First-principles data

Compound, Space group, System, Method, Remark, Result, experiment
PbMgSe2, "Cm, no. 8", -, r²SCAN+rVV10, -, calculated density 6.004 g/cm³; nearest-neighbor distance averaged over all atoms 2.658 angstrom; lattice parameter a 12.29 angstrom; unit cell dimension b 4.087 angstrom; lattice parameter c 4.290 angstrom; lattice angle β of the conventional cell 90.11 °, -
BaSrHfSnO6, "P42/mmc, no. 131", -, PBEsol, -, average volume per atom 13.9 Å3/atom, -
CdSiAs2, "R3m, no. 160", -2.4% biaxial strain in the (0001) plane, PBE, -, D(E) averaged from about 0.2 eV below to about 0.2 eV above EF 0.317 states/eV per atom, -
ordered Rb0.5K0.5NbO3, "P4/mmm, no. 123", -1.6% uniaxial strain along [001], PBE, -, conduction-band effective mass 0.37 m₀, -
NaBa2Fe3O6, Fmmm, -, PBE+U, -, heat of formation -2.02 eV atom⁻¹, -
NaGaS2, "I-42d, no. 122", -, PET-MAD-S 1.6 (machine-learned potential), -, average volume per atom 22.8 Å3/atom, -
TiSi7C8, "P3m1, no. 156", -, PET-OMat-S (machine-learned potential), -, average volume per atom 10.8 Å3/atom, -
ordered SnS0.5Se1.5, "P3m1, no. 156", -, MACE-MPA-0+D3(BJ) (machine-learned potential), -, average volume per atom 25.0 Å3/atom, -
ordered CdSe0.5Te0.5, "P3m1, no. 156", -1.5% biaxial strain in the (11-20) plane, LDA, doubtful: the gap is so narrow that the bands may be crossed or inverted, calculated smallest direct gap 0.077 eV, -
Mg3Zn5O8, P3m1, P3m1 order with 38% unlike pairs, rigid-ion Morse (force field), -, energy relative to the P3m1 ordering with 12% unlike pairs -0.247 meV atom⁻¹, -
rhombohedral Sb, "R-3m, no. 166", at 0.5 GPa, PBE, -, average volume per atom 31.4 Å3/atom, "Sb (R-3m) at ambient pressure: volume 30.21 Å³/atom (299 K, diffraction)"
Mg2Cd2ZnHgTe6, "P1, no. 1", C2 order with 75% unlike pairs, r²SCAN, -, lattice parameter a 6.461 angstrom; unit cell dimension b 6.466 angstrom; lattice parameter c 10.18 angstrom; calculated density 5.375 g/cm³; nearest-neighbor distance averaged over all atoms 2.750 angstrom, -
Li2Mn3F8, "R-3m, no. 166", -, LDA, -, calculated band gap 1.53 eV, -
Th2Zn, "I4/mcm, no. 140", -, r²SCAN, -, average volume per atom 26.9 Å3/atom, volume 27.15 Å³/atom (diffraction)
antiperovskite MgCCo3, "Pm-3m, no. 221", -, PBEsol, -, calculated density 6.827 g/cm³; nearest-neighbor distance averaged over all atoms 2.019 angstrom; lattice parameter a 3.729 angstrom; average of the 2 shortest interatomic distances from the Co site 1.864 angstrom, a = 3.802 Å (powder X-ray diffraction)
AlP, "P63mc, no. 186", on the lattice of AlAs, PET-OMAD-S (machine-learned potential), -, elastic stiffness coefficient c44 35.42 GPa, -